Simulation summary

formula  space group  functional  volume per atom [A^3/atom]  lab value
beta-cristobalite SiO$_2$  I-42d  mBEEF  15  SiO2 (P3121): volume = 12.62 Å³/atom (diffraction)